In4GaPAs4 in Imm2, -1.6% uniaxial strain along [010] by PET-OMat-S (machine-learned potential) (remark: without LO-TO splitting) => top zone-centre optical mode 302 cm⁻¹
ZnGeP2 in I-42d, on the lattice of ZnGeAs2 by PET-OMAD-S+D3(BJ) (machine-learned potential) (remark: without LO-TO splitting) => top zone-centre optical mode 337 cm⁻¹; vs experimental value: unstrained ZnGeP2 (I-42d): highest zone-centre phonon = 399 cm⁻¹ (optical phonon spectroscopy)